| crystal | space group | case | measured | functional | remark | result |
|---|---|---|---|---|---|---|
| WMoS4 | - | sheet, +1% uniaxial strain in its plane, at right angles to a shortest lattice vector | - | DFT (PBE) | - | hole mass (harmonic mean over directions) 0.479 m_e |
| orthorhombic Nb6SiC2N3 | Amm2 | ε = +1.6% along [001], all other strain components zero | - | DFT (r2SCAN) | - | density of states within about 0.4 eV of the Fermi level 0.489 states/eV per atom; energy relative to the unstrained cell 2.924 meV/atom; uniaxial stress, positive in tension 4.865 GPa |
| orthorhombic Mg2AuIn | Pmm2 | - | - | PET-OMat-S (machine-learned potential) | without LO-TO splitting | highest zone-center phonon 257 cm-1 |
| rhombohedral GePb4C5 | R3m | - | - | DFT (LDA) | doubtful: it includes the strain energy of another functional's geometry | formation energy 1.2 eV/atom |
| ZrSe2 | - | sheet | - | DFT (r2SCAN) | - | ionization potential 6.0 eV |
| trigonal CGeSi | P3m1 | - | - | MACE-MPA-0 (machine-learned potential) | - | formation energy 0.3 eV/atom |
| trigonal YLiOTe | P3m1 | - | - | LAK | - | theoretical band gap 0.6 eV |
| MnSe | R-3m | - | - | DFT (PBE) | - | magnetic moment 0.0 μB/atom |
| rhombohedral ScBi2FeO6 | R3 | - | - | PBEsol+U | - | hole mass (harmonic mean over directions) 1.375 m_e; largest spin moment on one atom 4.194 μB |
| monoclinic HfSSe | C2/m | sheared by +2.4% between the [010] and [100] axes | - | rev-vdW-DF2 | - | hole mass (harmonic mean over directions) 0.275 m_e; energy relative to the unstrained cell 0.717 meV/atom; shear stress 0.398 GPa |
| monoclinic RbOH | P21/m | - | - | DFT (r2SCAN) | - | electron effective mass 0.44 m_e |
| beta-tridymite SiO2 | P63/mmc | under 2 GPa pressure | SiO2 (amorphous): electron mass = 0.5 m_e (film, tunnelling effective mass, thermally grown thin oxide, Fowler-Nordheim tunnelling) | GLLB-SC | - | electron effective mass 0.63 m_e |
| B6N5P | R3 | - | - | revPBE | - | hole mass (harmonic mean over directions) 1.352 m_e |
| trigonal HgMg2S2Se | P3m1 | - | - | PET-OMat-S (machine-learned potential) | - | lowest optical phonon at the zone centre (negative if imaginary) 33.58 cm⁻¹ |
| hexagonal W3ReSe8 | P-6m2 | under 1.5 GPa pressure | - | rVV10 | - | volume 21 Å³/atom |
| orthorhombic ordered W0.5Mo0.5O3 | Cmm2 | uniaxially strained by -1.5% along [001] | - | DFT (PBE) | - | volume 14 Å³/atom |
| GeBiSbTe4 | I-4m2 | - | - | DFT (PBE) | - | volume 33 Å³/atom |
| monoclinic ordered Sn0.2Ge0.8Se | Cm | -3% (001) biaxial strain | - | DFT (PBEsol) | - | lattice constant a 6.680 Å; lattice constant b 19.33 Å; lattice constant c 4.095 Å; density 5.990 g/cm³; mean distance to the nearest neighbour 2.642 Å; shortest distance from Se to its first shell of neighbours 2.624 Å |
| orthorhombic Hf2TiCN2 | Imm2 | - | - | PET-OMAD-S (machine-learned potential) | - | shear modulus (Hill average) 167.1 GPa; Young's modulus (Hill average) 406.5 GPa; Poisson's ratio (Hill average) 0.216; longitudinal speed of sound in a polycrystal 6.421 km/s; transverse speed of sound in a polycrystal 3.865 km/s; elastic Debye temperature 572.1 K |
| rock-salt AgCl | Fm-3m | - | electron mass = 0.302 m_e | DFT (PBE) | - | electron effective mass 0.27 m_e |
| trigonal InGaAlN3 | P3m1 | - | - | DFT (PBEsol) | - | volume 12 Å³/atom |
| cubic GaAs | F-43m | cell parameters taken from GaP | unstrained GaAs (zinc blende, F-43m): electron mass = 0.067 m_e (0 K) | PBEsol+SOC | doubtful | electron effective mass 0.06 m_e |
| rhombohedral ordered Mg0.2Cd0.8Se0.6Te0.4 | R3m | - | - | PBE+D4 | - | hole mass (harmonic mean over directions) 0.217 m_e |
| orthorhombic Hf3VN4 | Imm2 | - | - | rVV10 | doubtful: it includes the strain energy of another functional's geometry | formation energy -1.5 eV/atom |